Simulation summary

According to PET-OMat-S (machine-learned potential), rhombohedral Co₃Ni₂Si₁₀ (R3̄m) has a mean atomic volume of 12.9 Å^3/atom. At the EAM (force field) level, Fe3PtNi2 (C2/m) (+2% biaxial strain in the (001) plane) shows a mean atomic volume of 11.5 Å^3/atom. Measurements on MnCr2O4 (Fd-3m) find a volume of 10.72 Å³/atom (diffraction). At the SevenNet-0 (machine-learned potential) level, MnCr2O4 (F-43m) shows a mean atomic volume of 11.3 Å^3/atom. According to GGA-PBEsol, tetragonal GaInN₂ (P4̄m2) (-3% biaxial strain parallel to (001)) has a mean atomic volume of 12.9 Å^3/atom. According to PBE+D3(BJ), rhombohedral BiIn₂Sb (R3m) (-1.6% biaxial strain parallel to (0001)) has a mean atomic volume of 36.2 Å^3/atom. According to DFT-LDA, hexagonal gallium antimonide (P6₃/mmc) has a mean atomic volume of 22.6 Å^3/atom. At the MACE-MPA-0 (machine-learned potential) level, rhombohedral CdMgO₆Sn₂ (R3) shows a mean atomic volume of 12.5 Å^3/atom. According to rVV10, trigonal AlB₅N₄Sb₂ (P3m1) has a mean atomic volume of 12.8 Å^3/atom.